Rh2NiAl (Fm-3m), (110) surface, 10.4 Å film; PET-OMat-S (machine-learned potential); γ_surf 1.92 J/m^2
intermetallic Ti5Re3 (Pmm2); r2SCAN+SOC; E_form -0.25 eV per atom
cobalt silicide Co3Si2 (C2/m); GGA-PBEsol; calculated energy band gap 0.00 eV
clinoenstatite-type MgGeO3; r²SCAN; calculated largest energy gap near the Fermi level 3.447 eV; calculated electronic gap between occupied and empty levels 3.447 eV [experiment: MgGeO3 (Pbca): optical gap = 5.68 eV (polycrystal, 295 K, diffuse reflectance)]
YNb2Ge2 (Fmmm); SOGGA; density of electronic states g(E) within roughly 0.4 eV on either side of the Fermi level 0.347 states/eV per atom
tin platinum selenide SnPtSe4 (C2/m); r2SCAN+rVV10; lattice parameter a 13.41 angstrom; unit-cell edge length b 3.774 angstrom; unit cell dimension c 6.524 angstrom; mass density 7.168 g/cm³; mean NN distance 2.555 angstrom; lattice angle β of the conventional cell 117.9 °
Au2ZnSiSe4 (Pmn2_1); HSE; calculated energy band gap 1.82 eV
intermetallic Ti2Ni2Ga (P4/mbm), (100)-oriented surface, 10.0 Å film; DFT-LDA (remark: doubtful: it includes the strain energy of another functional's geometry); γ_surf 2.62 J/m^2